{"compound": "LaYGa", "space_group": "Pnma", "method": "DFT (r2SCAN)", "TC [K]": 229, "mean-field ordering temperature [K]": 347, "paramagnetic Curie temperature θp [K]": 347, "energy width of the spin-wave spectrum [meV]": 534}
{"compound": "Cr(110) coating on Pd2Si(11−21)", "method": "r2SCAN+rVV10", "contact angle (CA) [degrees]": 73}
{"compound": "AgScZrSe4", "space_group": "Imma", "method": "r2SCAN+rVV10 and r2SCAN", "hole polaron effective mass [m_e]": 0.46}
{"compound": "double perovskite Ba2ScTaO6", "space_group": "Fm-3m", "system": "La on Ba's site, in the growth that favours it most", "method": "r2SCAN with HSE06 band edges", "remark": "further charges may be stable", "defect formation energy with EF halfway between the VBM and CBM [eV]": -1.29}
{"compound": "RbNpI4", "space_group": "P-1", "method": "r2SCAN+rVV10", "energy above hull (E_hull) [meV/atom]": 87}
{"compound": "LaMn4Al8", "space_group": "I4/mmm", "method": "DFT (r2SCAN)", "remark": "With all its spins parallel, the crystal lies 9.5 meV per spin above this order in r2SCAN, which is far less than in the model. So its spins don't follow the model, and none of these values can be relied on", "AFM ordering temperature (TN) [K]": 491, "mean-field ordering temperature [K]": 750, "paramagnetic Curie temperature θp [K]": -475, "energy width of the spin-wave spectrum [meV]": 231, "maximum spin-wave velocity [km/s]": 67}
{"compound": "Rb2CrO4", "space_group": "Pnma", "system": "holes", "method": "r2SCAN with spin–orbit coupling", "remark": "The holes are so heavy that they may hop rather than move in bands, which the calculation assumes", "peak thermoelectric power factor per relaxation time at 600 K [×10¹⁰ W/(m K² s)]": 7.8, "peak thermoelectric power factor per relaxation time at 900 K [×10¹⁰ W/(m K² s)]": 6.6}
{"compound": "Ca2CoIr3", "space_group": "R-3m", "system": "193Ir Mössbauer spectroscopy", "method": "DFT (r2SCAN)", "Ir quadrupole splitting [mm/s]": -3.28, "principal component of the electric field gradient at the iridium site [×10²¹ V/m²]": -20.4, "EFG asymmetry parameter η at the Ir site": 0.52}
{"compound": "CoSi2(110)/rhombohedral GeTe(11-20)", "method": "r2SCAN+rVV10 with HSE06 band edges", "remark": "this method failed a lab check: a barrier's change between two metals on one substrate", "p-type Schottky barrier [eV]": -0.07}
{"compound": "La3Ir2In3", "space_group": "C2/m", "method": "DFT (r2SCAN)", "principal component of the electric field gradient at the iridium site [×10²¹ V/m²]": 48.7, "EFG asymmetry parameter η at the Ir site": 0.38, "magnitude of the Ir quadrupole coupling constant [MHz]": 961, "highest zero-field quadrupole resonance frequency of the Ir nuclei [MHz]": 492}
{"compound": "BaAgAuGeS4", "space_group": "C2", "method": "r2SCAN+rVV10", "Au rms displacement from equilibrium along a, ⟨u_a²⟩^(1/2), at 298 K [Å]": 0.134, "rms displacement of Au along the b axis at 298 K [Å]": 0.128, "298 K rms displacement ⟨u_c²⟩^(1/2) of gold atoms [Å]": 0.110, "Ge rms displacement from equilibrium along a, ⟨u_a²⟩^(1/2), at 298 K [Å]": 0.097, "rms displacement of Ge along the b axis at 298 K [Å]": 0.111, "298 K rms displacement ⟨u_c²⟩^(1/2) of germanium atoms [Å]": 0.094}
{"compound": "Cs3BP2", "space_group": "C2/c", "system": "temp. 300 K", "method": "r2SCAN+rVV10", "Γ_4ph as a percentage of Γ_total for heat-carrying phonons": 15, "percent of lattice heat conduction due to interband phonon tunneling": 17}
{"compound": "Ca8N5", "space_group": "F-43m", "method": "DFT (r2SCAN)", "nitrogen 2p occupation number per atom": 4.8, "occupied N 2p band center relative to the valence band maximum [eV]": -0.94}
{"compound": "NbFeSb", "space_group": "F-43m", "method": "GW (G0W0@r2SCAN)", "calculated band gap [eV]": 0.72, "observed": "band gap = 0.41 eV (room-temperature FTIR reflectance)"}
{"compound": "AgIn(SO4)2", "space_group": "C2/m", "system": "antisite Ag on the In sublattice, growth conditions most conducive to defect formation", "method": "r2SCAN with HSE06 band edges", "remark": "further charges may be stable", "defect formation energy with EF halfway between the VBM and CBM [eV]": -0.49}
{"compound": "monoclinic ZrO2", "space_group": "P21/c", "system": "Cl on O's site next to Sr on Zr's site", "method": "DFT (r2SCAN)", "E(+4/+3) - E_VBM [eV]": -0.30, "E(-1/-2) - E_VBM [eV]": 4.24}